trigonal RhSrKF₆ (P312) by GGA-PBEsol -> V/N 16.4 Å3/atom
trigonal CuLaS₂ (P3m1), P = 2 GPa by r²SCAN (remark: without LO-TO splitting) -> highest Γ-point phonon frequency 334 cm^-1
cubic Rb₃SO₄F (P-43m) by r²SCAN (remark: doubtful) -> hole conductivity effective mass (directional harmonic mean) 3.964 m_0
normal spinel Al₂MgO₄, (111) in-plane biaxial strain of -2.4% by r²SCAN -> strain energy 16.86 meV per atom, direction-averaged in-plane stress σip (positive for tension) -12.03 GPa
orthorhombic MgBaS₂ (Cmcm) by GGA-PBEsol -> heat of formation -1.79 eV per atom
orthorhombic RuNbTa (Fmm2) by HSE -> V/N 16.4 Å3/atom
rhombohedral LaBaNO (R3m), (10-10) in-plane biaxial strain of +1.5%, no out-of-plane cell relaxation by r²SCAN -> strain energy 5.675 meV per atom, direction-averaged in-plane stress σip (positive for tension) 2.900 GPa
Sc2O2S (P-3m1) by GGA-PBEsol -> hole conductivity effective mass (directional harmonic mean) 0.681 m_0, VRH shear modulus G 78.65 GPa, isotropic Young's modulus in the Voigt–Reuss–Hill (VRH) scheme 200.6 GPa, second-order elastic constant C11 244.3 GPa, second-order elastic constant C12 107.8 GPa
trigonal Ga₂V₄CN (P-3m1) by WC (remark: doubtful: it includes the strain energy of another functional's geometry) -> heat of formation -0.72 eV per atom
rhombohedral Ag₂GeTeO₆ (R3) by HSE (remark: without LO-TO splitting) -> highest Γ-point phonon frequency 715 cm^-1
Rh2Sn3Pb (Fmm2), at 12 GPa by GGA-PBEsol (remark: without LO-TO splitting) -> highest Γ-point phonon frequency 266 cm^-1
orthorhombic CaCs₂S₂ (Ibam) by OFR2 -> V/N 36.5 Å3/atom
hexagonal RhTiSc (P-62m) by HSE -> lowest optical phonon frequency at Γ (imaginary shown as negative) 52.67 cm^-1
monoclinic AuAg₂TeSe₃Br (Cm) by GGA-PBEsol (remark: doubtful: the gap is so narrow that the bands may be inverted) -> CBM effective mass 0.11 m_0
t-ZrO₂, uniaxial strain ∥ [001]: +1% by r²SCAN -> strain energy 0.967 meV per atom, uniaxial stress σ (positive in tension) 2.717 GPa
Cu2ZnGeTe4 (I-42m), +0.75% uniaxial strain along [100] by r²SCAN -> strain energy 0.224 meV per atom, uniaxial stress σ (positive in tension) 0.346 GPa
tetragonal SnMnBa (P4/nmm) by optB88-vdW -> max. atomic spin moment ms 3.793 μB
tetragonal ZnSe (P4₂/mnm) by r²SCAN -> heat of formation -0.79 eV per atom; vs expt.: ZnSe (F-43m): formation enthalpy -38 kcal/mol (298 K)
Zn5S2Te3 (Imm2) by DFT-LDA -> computed electronic band gap 0.56 eV
orthorhombic GaV (Cmcm), (001) in-plane biaxial strain of +1.5% by r²SCAN -> lattice parameter along the a axis 2.733 Å, length of lattice vector b 10.19 Å, unit-cell edge length c 4.053 Å, theoretical density 7.097 g cm⁻³, avg. NN distance rNN 2.539 Å, distance from vanadium to the closest atom in its first coordination shell 2.554 Å
trigonal HgZnSe₂ (P3m1) by Stillinger-Weber (force field) -> V/N 25.3 Å3/atom
tetragonal MgGaZnTa (I-4m2) by HSE -> computed electronic band gap 0.00 eV
orthorhombic V₃TaCN (Imm2) by HSEsol+SOC -> density of states within about 0.2 eV of the Fermi energy 0.502 states/eV per atom
tetragonal Be₂SSe (P-4m2) by PET-OMat-S+D3(BJ) (machine-learned potential) -> lowest optical phonon frequency at Γ (imaginary shown as negative) 182.6 cm^-1
ZnTe, P = 4 GPa by AFQMC -> V/N 26.7 Å3/atom; vs expt.: ZnTe (F-43m) at ambient pressure: volume 28.22 Å³/atom (diffraction)
orthorhombic PtLa₂Ge₃ (Imm2), with the lattice vectors of La₂PtSi₃ by r²SCAN -> density of states within about 0.2 eV of the Fermi energy 0.402 states/eV per atom
monoclinic SnIrTe (P2₁/c), (001) in-plane biaxial strain of -4.5%, no out-of-plane cell relaxation by r²SCAN -> direction-averaged in-plane stress σip (positive for tension) -17.23 GPa
orthorhombic Al₅N₂As₃ (Imm2) by PET-MAD-S 1.6 (machine-learned potential) -> bulk modulus K 105 GPa
rhombohedral In₂CaP₂ (R-3m) by GGA-PBEsol -> heat of formation -0.60 eV per atom
trigonal NbTi₂HfN₄ (P3m1) by GGA-PBEsol -> density of states within about 0.2 eV of the Fermi energy 0.439 states/eV per atom, VRH shear modulus G 160.2 GPa, isotropic Young's modulus in the Voigt–Reuss–Hill (VRH) scheme 407.1 GPa, second-order elastic constant C11 558.3 GPa, second-order elastic constant C12 170.7 GPa, second-order elastic constant C13 146.7 GPa
monoclinic Zr₂Hf₂Se₃S₂Te₃ (Pm) by HSE06+D3(BJ) -> computed electronic band gap 0.00 eV
tetragonal NbTa₃Pt₄ (I4/mmm) by GGA-PBEsol -> heat of formation -0.67 eV per atom